Simulation summary

- AgZnGaSe3 (space group C222_1, orthorhombic): r²SCAN bulk modulus B_0 61 GPa
- Y4As3 (space group R-3m, rhombohedral): rev-vdW-DF2 computed bandgap energy 0.00 eV
- EuY2O4(111) slab (space group Fd-3m, cubic): r²SCAN (remark: may be polar) surface formation energy 1.37 J/m2
- SrFe2OS2 (space group Pmmn): r²SCAN maximum local magnetic moment 2.92 μ_B, magnetisation μ_0M 0.00 T, ferromagnetic stabilization energy relative to the lowest competing magnetic order -78 meV per magnetic atom [expt.: ordered moment 3.3 μB (for Fe, 10 K, neutron powder diffraction)]